First-principles data

With PET-MAD-S 1.6+D3(BJ) (machine-learned potential), we obtain for a Te atom occupying a Se lattice site (TeSe) (next to 4 Cd) in ZnCd2S2Se (space group R3, #146) (1/4 substitution) a ΔE_sub of 0.83 eV.
Calculations on a Bi2BaO6(010) slab (space group Fddd, #70) (slab thickness = 6.1 Å) with HSEsol yield a calculated E_gap of 2.78 eV. Measurements on bulk Bi2BaO6 (P-31m) find an optical gap of 1.93 eV (diffuse reflectance).
With WC, we obtain for RuZr6Si2 (space group P-62m, #189) an average DOS within approximately ±0.4 eV of the Fermi level of 1.009 states/eV per atom.
With BEEF-vdW, we obtain for a neutral Zr monovacancy (VZr) in Ni4ZrP2 (space group P42/mnm, #136) (vs. pure elements, 28 atoms/cell) (remark: doubtful: it includes the strain energy of another functional's geometry) an E_f of 3.50 eV.
Calculations on a Sn atom occupying a Ga lattice site (SnGa) (11-fold site) in Ga4Mg7 (space group P-6m2, #187) (1/12 substitution) with hybrid DFT (HSE06) yield a ΔE_sub of 0.02 eV.
With optPBE-vdW, we obtain for Sn3RhIr2Mg3 (space group P-62m, #189) an average DOS within approximately ±0.4 eV of the Fermi level of 0.478 states/eV per atom.
Calculations on the (101) surface of Zr4NbGa3 (space group I4/mcm) (11.7 Å film) with hybrid DFT (HSE06) yield a work function of 3.67 eV.
With rev-vdW-DF2, we obtain for a Pd8Pt3Mg2(010) slab (space group P-1, #2) (slab thickness = 5.9 Å) an average DOS within approximately ±0.2 eV of the Fermi level of 1.331 states/eV per atom.
With DFT (PBEsol), we obtain for the (110) surface of WAu (space group Pm-3m) (4.5 Å film) a work function of 5.07 eV.
With DFT (PBEsol), we obtain for the (100) surface of La2ScTe2S2 (space group I4/mmm) (9.5 Å film) a work function of 3.33 eV.
With DFT (PBEsol), we obtain for a vanadium atom occupying a Ti lattice site in NiAs-type TiS (1/18 substitution) an average DOS within approximately ±0.4 eV of the Fermi level of 0.575 states/eV per atom.
Calculations on a slab model of the (001) surface of Ni2Mo (~8 Å thick ({0001} of the parent hexagonal lattice), outermost Ni replaced by Cu) with DFT (LDA) yield a work function of 5.06 eV.
With r²SCAN+rVV10, we obtain for a HgMgS2(010) slab (space group Pmc21, #26) (slab thickness = 14.0 Å) an electron affinity of 4.64 eV.
With hybrid DFT (HSE06), we obtain for Zn7Sc6 (space group R-3m, #166) a calculated E_gap of 0.00 eV.
Calculations on a neutral Ta monovacancy (VTa) in MoW9Ta2 (space group I4/mmm, #139) (vs. pure elements, 24 atoms/cell) with DFT (r2SCAN) yield an E_f of 4.60 eV.
Calculations on Ir2Zr (space group Fd-3m, #227) with DFT (PBEsol) yield a V/N of 16.5 Å3/atom. As measured, Ir2Zr (Fd-3m) has a volume of 16.61 Å³/atom (diffraction).
With hybrid DFT (HSE06), we obtain for a neutral Ba monovacancy (VBa) (site 2 of 2) in PdBaTe (space group P-6m2, #187) (vs. pure elements, 36 atoms/cell) (remark: doubtful: it includes the strain energy of another functional's geometry) an E_f of 4.07 eV.
Calculations on Nb2VSi2 (space group P4/mbm) with DFT (PBEsol) yield a bulk modulus of 205 GPa.
Calculations on an In atom occupying a Cd lattice site (InCd) (site 7 of 8) in Cd8SSe7 (space group P3m1, #156) (1/24 substitution) with DFT (LDA) (remark: doubtful: it includes the strain energy of another functional's geometry) yield a ΔE_sub of 0.61 eV.
With r²SCAN+SOC, we obtain for a PdCs2H2(001) slab (space group Pnnm, #58) (slab thickness = 10.8 Å) a calculated minimum vertical band gap of 1.992 eV.
Calculations on Al3CuIr4 (space group Fmmm, #69) with DFT (PBEsol) yield a V/N of 13.2 Å3/atom.
With DFT (PBEsol), we obtain for Pt2V3Ti3 (space group R32, #155) a V/N of 14.4 Å3/atom.
With DFT (PBEsol), we obtain for a GaPd2Ba(11-20) slab (space group R-3m, #166) (slab thickness = 4.4 Å) (remark: doubtful) an average DOS within approximately ±0.2 eV of the Fermi level of 0.664 states/eV per atom.
With HISS, we obtain for a ZnRh5W4(110) slab (space group P4/mmm, #123) (slab thickness = 3.9 Å) (remark: doubtful: it includes the strain energy of another functional's geometry) a surface formation energy of 3.03 J/m².
With r²SCAN+D3(BJ)-ATM, we obtain for the (110) surface of TaW2Mo (space group P4mm) (6.7 Å film) a calculated E_gap of 0.00 eV.
Calculations on a C atom occupying a N lattice site (CN) (site 1 of 4) in Al2GaN2P (space group P3m1, #156) (with 25% carbon) with DFT (r2SCAN) yield a lattice parameter a of 3.331 Å, a lattice parameter c of 16.88 Å, a mean distance between the dopant and its 4 nearest neighbours of 1.977 Å and a lattice volume change on a per-atom basis of 0.075 %.
Calculations on RbGaF3 (space group P1) with DFT (PBEsol) yield a calculated widest band gap in the vicinity of the Fermi level of 4.742 eV and a calculated E_LUMO − E_HOMO of 4.742 eV.
With DFT (r2SCAN), we obtain for Sn6CuAu3Pd2 (space group P-3m1, #164) an enthalpy of formation of -0.25 eV per atom.
With WC, we obtain for fluorite-type In2Pt an average DOS within approximately ±0.4 eV of the Fermi level of 0.381 states/eV per atom.
Calculations on a Pb atom occupying a Sn lattice site (PbSn) in D019 SnTi3 (with 25% lead) with AM05 yield an average DOS within approximately ±0.4 eV of the Fermi level of 1.226 states/eV per atom.
Calculations on a Sc atom occupying an Au lattice site (ScAu) in purple plague (Al2Au) (1/16 substitution) with DFT (r2SCAN) (remark: doubtful) yield an average DOS within approximately ±0.4 eV of the Fermi level of 0.287 states/eV per atom.
With OFR2, we obtain for InGaCrAlO6 (space group R3) a V/N of 10.0 Å3/atom.